{"formula": "PdTiZr2Si4", "sg": "Pm", "case": "under uniaxial strain of +3% in the [001] direction", "xc": "MACE-MPA-0 (machine-learned potential)", "volume [Å³ per atom]": 16.2}
{"formula": "V2TiZrN4", "sg": "P2/m", "case": "(001)-plane biaxial strain: +2.4%", "xc": "GGA-PBE", "remark": "doubtful", "volume [Å³ per atom]": 10.1}
{"formula": "AlSb", "sg": "F-43m", "case": "+1% uniaxial strain along [111]", "xc": "HSE", "remark": "doubtful: the k-points may have missed a band edge, or a crossing of bands", "calculated band gap [eV]": 1.72, "measured": "unstrained AlSb (F-43m): band gap 1.6 eV"}
{"formula": "W2VN3", "sg": "R32", "case": "(0001)-plane biaxial strain: -2.4%", "xc": "LDA", "strain normal to the (0001) plane [%]": 1.299}